DFT results

antiperovskite Ba3SnO / DFT-r2SCAN / density 5.549 g/cm³ / mean distance to the nearest neighbour 2.961 Å / lattice constant a 5.469 Å / mean distance from the Ba site to its 2 nearest neighbours 2.735 Å; vs expt.: a = 5.444 Å (single crystal, 295 K, single-crystal XRD)
ordered InP0.4As0.4Sb0.2 [I-4m2, No. 119] / DFT (LDA) (remark: doubtful: it includes the strain energy of another functional's geometry) / energy of formation -0.15 eV/atom
ordered Cd0.6Hg0.4Te [Imm2, No. 44] / r²SCAN+D3(BJ)-ATM / volume 34.8 Å³/atom
BaCdAu2Ga [I-4m2, No. 119] / HSE12 / density of states within about 0.2 eV of the Fermi level 0.402 states/eV per atom
Ta4Pt [C2/m] / DFT-r2SCAN / computed band gap 0.00 eV
HfZr3C [Pm-3m, No. 221] / DFT-r2SCAN / bulk modulus 134 GPa
TiSnPtSe6 [P312, No. 149], P = 6 GPa / optB88-vdW / volume 21.8 Å³/atom
BiTeF [R-3m, No. 166] / DFT-PBEsol / hole mass (harmonic mean over directions) 0.555 m_e / shear modulus (Hill average) 15.07 GPa / Young's modulus (Hill average) 41.64 GPa / elastic constant C11 89.76 GPa / elastic constant C12 41.14 GPa
HfPtS4 [P-3m1, No. 164], -2% (0001) biaxial strain / SevenNet-0+D3(BJ) (machine-learned potential) (remark: without LO-TO splitting) / top optical phonon 350 cm-1
Ti6HfAl [P-6m2, No. 187], +1% (0001) biaxial strain / DFT-HSE06 / density of states within about 0.2 eV of the Fermi level 0.581 states/eV per atom / energy relative to the unstrained cell 2.773 meV/atom / mean in-plane stress, positive in tension 2.407 GPa
ZrPtNiGa [P-6m2] / DFT-r2SCAN / energy of formation -0.85 eV/atom
ordered Mg0.75Zn0.25O [C2/m, No. 12], -0.75% (100) biaxial strain / DFT-r2SCAN / energy relative to the unstrained cell 1.488 meV/atom / mean in-plane stress, positive in tension -3.170 GPa
ordered HgS0.4Se0.2Te0.4 [R3m, No. 160] / DFT-r2SCAN (remark: without LO-TO splitting) / top optical phonon 260 cm-1
MgTlAs [P4/nmm] / N12-SX / computed band gap 0.23 eV
CsZnScF6 [P312, No. 149] / DFT-HSE06 / mean electron mass 0.60 m_e
Sc2GaC [R3m, No. 160] / PET-MAD-S 1.6 (machine-learned potential) / energy of formation -0.64 eV/atom